DFT results

Pd2EuGe2 (P4/nmm, no. 129), (110) in-plane biaxial strain of -0.75% by DFT (PBE) → lattice strain perpendicular to the (110) planes 1.052 %
Pb3S2Se (P-3m1, no. 164) by DFT (PBEsol) → formation enthalpy -0.55 eV per atom
WC-type molybdenum phosphide by MACE-MPA-0 (machine-learned potential) → bulk modulus B 243 GPa [measured: bulk modulus 213 GPa (WC-type hexagonal, powder, 300 K, high-pressure synchrotron XRD)]
hexagonal lanthanum oxysulfide (P-3m1, no. 164), (11-20) in-plane biaxial strain of +1.2% by PET-OMat-S (machine-learned potential) → strain energy Es 2.947 meV per atom, half-trace of the in-plane stress tensor (compression negative) 1.939 GPa
YAlO3 (R-3c) by RPBE → calculated bandgap 5.01 eV
InGaSb2 (P3m1) by DFT (PBEsol) → formation enthalpy -0.08 eV per atom
Fe12LaSi6 (R-3m, no. 166) by DFT (PBE) → formation enthalpy -0.25 eV per atom
hexagonal lithium zinc antimonide, at a pressure of 1.5 GPa by DFT (PBE) → calculated bandgap 0.41 eV
ordered Mg0.5Zn0.5Ga2O4 (F-43m, no. 216) by DFT (PBEsol) → me* 0.26 m_0
Y2GeSiO7 (Cm, no. 8), -1.5% uniaxial strain parallel to [001] by DFT (PBE) → strain energy Es 1.131 meV per atom, σ_uniaxial (tensile > 0) -1.597 GPa
wurtzite aluminum nitride (P6_3mc, no. 186), +2.25% shear, axes [1-100] and [0001] by MEAM (force field) → strain energy Es 1.135 meV per atom, shearing stress (τ) 1.545 GPa
rock salt vanadium nitride by GFN1-xTB (tight binding) → Hill-averaged shear modulus GH 45.72 GPa, E_VRH 125.2 GPa, c11 211.7 GPa, c12 133.7 GPa, c44 50.80 GPa, Poisson's ratio (Hill) 0.369 [measured: shear modulus 142 GPa (NaCl type), Young's modulus 380 GPa (cubic, 298 K); VN (Fm-3m): C11 533 GPa (film, line-focus acoustic microscopy), C12 135 GPa (film, line-focus acoustic microscopy), C44 133 GPa (film, line-focus acoustic microscopy), Poisson's ratio 0.256 (film, VRH average of measured elastic constants)]
ordered Hf0.25Zr0.75Se2 (P-4m2, no. 115), at a pressure of 1 GPa by DFT-LDA → volume 22.4 Å3/atom
TlKH4N2 (Pm, no. 6) by DFT-LDA → formation enthalpy -0.34 eV per atom
ZrSe3 (zirconium triselenide) (P2_1/m, no. 11), +1% uniaxial strain parallel to [010] by GFN1-xTB (tight binding) → strain energy Es 0.613 meV per atom, σ_uniaxial (tensile > 0) 0.912 GPa
Y2Mg3P4 (P-43m, no. 215) by HSE06@PBE → calculated bandgap 2.13 eV